Computed values

- NiCO3 in R-3c, +1% uniaxial strain along [11-20]: PET-OMat-S (machine-learned potential) strain energy 0.706 meV/atom, uniaxial normal stress (compression negative) 2.369 GPa
- wurtzite MgO in P63mc, -1.6% uniaxial strain along [1-100]: MACE-MPA-0+D3(BJ) (machine-learned potential) strain energy 1.195 meV/atom, uniaxial normal stress (compression negative) -2.018 GPa
- BiSmCuO4 in I4mm: PBE density of electronic states g(E) within roughly 0.2 eV on either side of the Fermi level 0.729 states/eV per atom, spin polarization near E_F 86.54 %, maximum local spin moment 4.947 Bohr magnetons
- AsI3 in R-3, +1% uniaxial strain along [1-100]: rev-vdW-DF2 strain energy 0.313 meV/atom, uniaxial normal stress (compression negative) 0.302 GPa
- AlMgO4Sc in R3m, No. 160: rigid-ion Morse (force field) V/N 10.8 Å³/atom
- ordered MnS0.5Se0.5 in P-6m2, No. 187, at 4 GPa: PBE+D2 calculated band gap E_g 0.00 eV
- wurtzite TeZn in P6_3mc, No. 186, +1.5% biaxial strain in the (0001) plane: PBEsol (remark: doubtful) ε_s 11.4 [observed: unstrained TeZn (zincblende, F-43m): static permittivity = 10.4]
- CsSnBr2I in Amm2, -2% uniaxial strain along [001]: PBEsol a 6.189 Å, b lattice parameter 8.237 Å, unit-cell edge length c 7.973 Å, density ρ 4.399 g/cc, average nearest-neighbor distance 3.135 Å, shortest bond length from Cs to its first coordination sphere 3.986 Å
- ordered Ge0.5Si0.5O2 in P2_1/c, No. 14, -1% uniaxial strain along [100]: PBE calculated band gap E_g 2.86 eV
- K2TiMoO6 in P4/mmm, at 20 GPa: PET-OMat-S (machine-learned potential) V/N 11.2 Å³/atom
- Au2Ni3Sn2 in C2/m, No. 12, +1.5% uniaxial strain along [001]: PBE density of electronic states g(E) within roughly 0.2 eV on either side of the Fermi level 0.657 states/eV per atom, strain energy 0.806 meV/atom, uniaxial normal stress (compression negative) 1.023 GPa
- ordered W0.5Mo0.5S2 in P-6m2, No. 187, +0.75% biaxial strain in the (0001) plane: PBE+D3(BJ) ε_s 12.4
- O6PbSrZr2 in P4/mmm, No. 123: HSE06@PBE calculated band gap E_g 4.49 eV
- Hf2Se6V, two-dimensional structure, -1.2% biaxial strain in its plane: MACE-MPA-0 (machine-learned potential) strain energy 2.379 meV/atom, mean in-plane 2D stress (positive = tensile) -0.841 N/m
- Hf3ZrN2 in Amm2, -3% biaxial strain in the (001) plane: PBE (remark: doubtful) strain energy 40.08 meV/atom
- BrCaMgP in R3m, No. 160: PBE+D3 (remark: doubtful: it includes the strain energy of another functional's geometry) E_f -1.43 eV atom⁻¹
- GeNi in P6_3/mmc, No. 194: PBEsol density of electronic states g(E) within roughly 0.2 eV on either side of the Fermi level 0.476 states/eV per atom, average Fermi velocity 6.805 10⁵ m/s, ΔE relative to Pnma 39.46 meV/atom
- ordered Hf0.5Zr0.5O2 in P-4m2, No. 115, +2.4% biaxial strain in the (001) plane: BLYP V/N 12.3 Å³/atom
- rock-salt PbSe: PBEsol a 6.094 Å, density ρ 8.398 g/cc, average nearest-neighbor distance 3.047 Å [observed: a = 6.127 Å (NaCl type, 300 K), density = 8.274 g/cm³ (NaCl type, 300 K)]
- NbS3TeW in P3m1, No. 156, +0.8% biaxial strain in the (0001) plane: PBE+D3(BJ) a 3.256 Å, unit-cell edge length c 12.69 Å, density ρ 7.136 g/cc, average nearest-neighbor distance 2.497 Å, shortest bond length from W to its first coordination sphere 2.430 Å, longest W bond length in the first coordination shell 2.430 Å
- C3PbSi3Sn in P3m1, No. 156: LAK density of electronic states g(E) within roughly 0.4 eV on either side of the Fermi level 0.174 states/eV per atom
- Mn2NiTe4 in Fd-3m, No. 227: SevenNet-l3i5 (machine-learned potential) bulk modulus 44 GPa
- cubic O3PbTi: rev-vdW-DF2 V/N 12.3 Å³/atom [observed: O3PbTi (P4mm): volume = 12.67 Å³/atom (158 K, diffraction)]
- Ru5Ta3W2 in P2/m, No. 10, -1% biaxial strain in the (001) plane: MACE-MPA-0 (machine-learned potential) strain energy 4.548 meV/atom, average of the two in-plane principal stresses (tension taken as positive) -4.702 GPa